DFT results

Formula & Symmetry & Case & Functional & Remark & Result & experimental value \\
\hline
ordered WSe$_{1.5}$Te$_{0.5}$ & Pmm2 & neutral interstitial selenium, vs. pure elements, 24 atoms/cell & optB88-vdW & doubtful: it includes the strain energy of another functional's geometry & E$_{form}$ 3.15 eV & - \\
Ti$_{4}$In$_{9}$Hg & Pm & dopants on nearby sites & PBEsol & doubtful: the reference from which the result counts may be unsound & pair interaction energy E$_{int}$ (negative values indicate attraction) 0.046 eV & - \\
A15 V$_{3}$Pd & Pm$\bar{3}$n & - & r2SCAN & - & a-axis length 4.786 angstrom; volumetric mass density 7.854 g/cm3; mean NN distance 2.464 angstrom; average distance from Pd to its 12 nearest neighbors 2.675 angstrom & a = 4.816 Å (diffraction) \\
antifluorite dimagnesium carbide & - & (111) surface plane, 18.8 Å thick film & WC & - & ionization potential (IP) 3.04 eV & - \\